Calculated properties

Compound; Symmetry; System; experimental value; Method; Remark; Result
Co4PtNi4; I4/mmm; -; -; r2SCAN; -; net magnetic moment μ 1.17 μB/atom
Si3Ge5O16; P1; at 3 GPa; -; SevenNet-0 (machine-learned potential); -; volume 12.5 Å³ per atom
monoclinic HfZrTi2Te8; P2/m; ε_[100] = -1.5%, uniaxial; -; rev-vdW-DF2; -; volume 28.0 Å³ per atom
monoclinic Ag4Ge2S4TeSe; Cm; +2% (001) biaxial strain; -; PBEsol; -; calculated band gap 0.25 eV
cubic RhCo3P; Pm-3m; -; -; PBEsol; -; volume 13.2 Å³ per atom
Pd; Fm-3m; -0.75% biaxial strain in the (111) plane; unstrained Pd (Fm-3m): volume = 14.71 Å³/atom (diffraction); r2SCAN; -; volume 14.9 Å³ per atom
triclinic Ba10N4SeS3; P1; -; -; PBEsol; -; K_0 33 GPa
Ti3Mo; Immm; -; -; v2-sregTM; -; "density of electronic states g(E) within roughly 0.2 eV on either side of the Fermi level 1.280 states/eV per atom; average Fermi velocity 2.669 10⁵ m/s"
tetragonal CdSn2Se3; I4/mmm; -; -; r2SCAN; -; "a 4.215 Å; c lattice constant 17.62 Å; density ρ 6.224 g/cc; nearest-neighbor distance averaged over all atoms 2.817 Å"
NaLaNiCuAs2; P-6m2; +1.6% biaxial strain in the (0001) plane, other dimensions held; -; r2SCAN; -; "nearest-neighbor distance averaged over all atoms 2.635 Å; smallest first-neighbour distance of lanthanum 3.052 Å; largest La–ligand distance in the first coordination shell 3.294 Å"
orthorhombic VIrCoNi; Pmmm; -; -; LDA; -; K_0 304 GPa
orthorhombic Mg3YLu2Pd2Au; Amm2; -; -; TM; doubtful: it includes the strain energy of another functional's geometry; ΔE_f -0.57 eV/atom
orthorhombic Ag3Cu3Pt; Cmcm; -; -; PET-OMat-S (machine-learned potential); -; volume 14.9 Å³ per atom
tetragonal NiAgIr6; P4/mmm; -; -; HSE06; -; K_0 298 GPa
monoclinic La4As2SbBi; P2/m; ε_[100] = +1.2%, uniaxial; -; r2SCAN; -; volume 32.9 Å³ per atom
tetragonal NaAuC2; P4/mmm; (001) biaxial strain, ε_∥ = +2%, ε_⊥ = 0; -; DD-RSH-CAM; -; calculated band gap 3.11 eV